| Crystal | Symmetry | Theory | Cell volume per atom [Å³/atom] | lab value |
|---|---|---|---|---|
| Ag2SiO3 | Cmc21 | DFT (r2SCAN) | 13.4 | Ag2SiO3 (P212121): volume 13.35 Å³/atom (diffraction) |